| Crystal | Symmetry | System | Method | Remark | Result | lab value |
|---|---|---|---|---|---|---|
| B2 RuAl | Pm-3m | on the lattice of RuGa | DFT-PBEsol | - | bulk elastic modulus 208 GPa | unstrained RuAl (Pm-3m): bulk modulus 208 GPa (polycrystal, experimental column of Table 8) |
| tetragonal I2 K2 Na2 O1 | I4/mmm | - | DFT-PBEsol | - | volume per atom 30.2 Å^3/atom | - |
| trigonal As2 Mn2 Sr1 | P-3m1 | +1% equibiaxial strain in (0001) | DFT-r2SCAN | not the ground state | magnetic moment per atom 1.36 Bohr magnetons per atom | - |
| fluoroperovskite TlCaF3 | - | with the lattice vectors of CsCaF3 | DFT-r2SCAN | - | bulk elastic modulus 46 GPa | - |
| rhombohedral Al6 Ga1 P7 | R3m | - | DFT-PBEsol | - | lowest zone-centre optic mode frequency (negative when imaginary) 50.72 cm^-1 | - |
| monoclinic Ge1 N2 O1 Si1 | Cm | -1% equibiaxial strain in (001) | GLLB-SC | - | CBM effective mass 0.46 m_e | - |
| orthorhombic Al4 Ta1 Ti1 | Amm2 | - | DFT-PBEsol | - | density of states N(E) averaged over approximately EF ± 0.2 eV 0.421 states/eV per atom | - |
| rhombohedral Cd1 Ni1 O2 | R-3m | - | LDA (VWN) | doubtful | density of states N(E) averaged over approximately EF ± 0.2 eV 0.192 states/eV per atom; spin polarisation near the Fermi level 24.12 % | - |
| orthorhombic tantalum pentoxide | Pmmn | +3% equibiaxial strain in (100) | DFT-PBEsol | - | lattice parameter a 3.758 Å; unit-cell edge length b 13.40 Å; lattice constant c 3.984 Å; mass density 7.313 g/cm^3; ⟨dNN⟩ 1.896 Å; shortest bond length from Ta to its first coordination sphere 1.848 Å | unstrained Ta2O5 (rhombic): density 8.2 g/cm³ |
| tetragonal Mo4 Si10 V1 | I4/mmm | external pressure of 7.5 GPa | DFT-PBEsol | - | lattice parameter a 3.135 Å; lattice constant c 38.69 Å; mass density 6.248 g/cm^3; ⟨dNN⟩ 2.538 Å; shortest bond length from V to its first coordination sphere 2.521 Å; distance from V to its farthest first-shell neighbor 2.534 Å | - |
| sinoite (disilicon dinitride oxide) | - | -2.4% uniaxial strain parallel to [100] | DFT (LDA) | - | volume per atom 11.7 Å^3/atom | unstrained Si2N2O (Cmc21): volume 11.70 Å³/atom (diffraction) |
| orthorhombic C2 W1 Zr1 | Pmm2 | -3% uniaxial strain parallel to [001] | DFT-r2SCAN | - | distance from Zr to its farthest first-shell neighbor 2.410 Å; average transverse strain 0.691 % | - |
| hexagonal Al1 C4 Si1 Ti6 | P-6m2 | - | DFT-PBEsol | - | density of states N(E) averaged over approximately EF ± 0.4 eV 0.316 states/eV per atom | - |
| wurtzite zinc telluride | P63mc | -2% uniaxial strain parallel to [0001] | DFT-r2SCAN | - | volume per atom 28.2 Å^3/atom | unstrained ZnTe (P63mc): volume 27.59 Å³/atom (diffraction) |
| tetragonal Au1 In1 Sb2 | P-4m2 | - | DFT-PBE | - | density of states N(E) averaged over approximately EF ± 0.2 eV 0.530 states/eV per atom; mean Fermi speed 6.356 10⁵ m/s; polycrystalline shear modulus in the Voigt-Reuss-Hill approximation 6.60 GPa; VRH-averaged elastic modulus E 18.87 GPa; second-order elastic constant C11 61.36 GPa; second-order elastic constant C12 30.70 GPa | - |
| tetragonal Cl1 Cs4 F2 I1 | P4/mnc | - | DFT (LDA) | - | CBM effective mass 0.57 m_e | - |
| Mo1 S1 Se1 | - | free-standing 2D crystal, strained +3% along both in-plane axes | DFT (LDA) | - | E_strained − E_unstrained 25.53 meV atom⁻¹; avg. in-plane σ2D (tension > 0) 4.353 N/m | - |
| C15 ZrFe2 | - | -1.5% uniaxial strain parallel to [110] | DFT-PBEsol | - | volume per atom 13.8 Å^3/atom | unstrained ZrFe2 (Fd-3m): volume 14.83 Å³/atom (diffraction) |
| monoclinic Cl1 F1 K2 O4 S2 | Pm | uniaxial ε_[100] = -3%, ε⊥ = 0 | DFT-PBEsol | - | E_strained − E_unstrained 2.759 meV atom⁻¹; longitudinal stress in uniaxial tension (+) or compression (−) -1.238 GPa | - |
| cubic Fe1 Pd3 | Pm-3m | with the lattice vectors of Ni3Fe | DFT-PBE | - | density of states N(E) averaged over approximately EF ± 0.2 eV 0.928 states/eV per atom; mean Fermi speed 3.139 10⁵ m/s; spin polarisation near the Fermi level -52.23 %; largest atomic spin magnetic moment 2.813 Bohr magnetons | unstrained Fe1 Pd3 (Cu3Au type, Pm-3m): ordered moment 2.73 μB (for Fe, 300 K, neutron diffraction and magnetization) |
| SrY2CoO5 | Immm | -2.4% biaxial strain in the (001) plane | DFT-PBEsol | - | lattice parameter a 3.537 Å; unit-cell edge length b 5.492 Å; lattice constant c 11.47 Å; mass density 6.027 g/cm^3; ⟨dNN⟩ 2.154 Å; shortest bond length from O to its first coordination sphere 1.768 Å | - |
| trigonal C2 Hf1 Si1 | P3m1 | - | DFT (LDA) | doubtful: it includes the strain energy of another functional's geometry | E_f -0.05 eV/atom | - |
| MgCu6Zn | P4/mmm | +1.6% biaxial strain in the (110) plane | r²SCAN+D4 | - | density of states N(E) averaged over approximately EF ± 0.2 eV 0.285 states/eV per atom | - |
| S1 Se1 Ti1 | - | free-standing 2D crystal | DFT-r2SCAN | - | density of states N(E) averaged over approximately EF ± 0.2 eV 0.127 states/eV per atom | - |
| rhombohedral Al7 In2 Ni6 | R3 | -2.4% uniaxial strain parallel to [1-100] | DFT-PBE | - | average transverse strain 0.664 % | - |
| tetragonal Cu1 Ni1 Ru1 | I4mm | - | revTPSS | - | density of states N(E) averaged over approximately EF ± 0.2 eV 1.261 states/eV per atom; mean Fermi speed 2.748 10⁵ m/s | - |
| orthorhombic Al1 B2 N3 | Imm2 | +1.5% shear deformation between [010] and [001] | PBE+D3(BJ) | - | CBM effective mass 0.41 m_e | - |
| triclinic Fe1 Ge2 O7 Rb4 | P-1 | - | PBE+U | - | largest atomic spin magnetic moment 3.730 Bohr magnetons | - |
| TaCoSi2 | Pmmm | - | DFT-r2SCAN | - | density of states N(E) averaged over approximately EF ± 0.2 eV 0.632 states/eV per atom; mean Fermi speed 3.403 10⁵ m/s | - |
| rhombohedral Au1 K1 Na4 Sb2 | R-3m | - | HSE03 | - | calculated band gap 0.75 eV | - |
| orthorhombic Au1 Pd1 Sn8 | C222 | -3% equibiaxial strain in (100) | DFT-PBE | - | average in-plane stress (tensile positive) -3.026 GPa | - |
| orthorhombic B4 Li1 Sn2 | Amm2 | - | rev-vdW-DF2 | - | mass density 4.205 g/cm^3; ⟨dNN⟩ 1.930 Å; lattice parameter a 3.062 Å; unit-cell edge length b 6.269 Å; lattice constant c 11.84 Å; mean distance d_avg of the 2 nearest atoms from the B site 1.570 Å | - |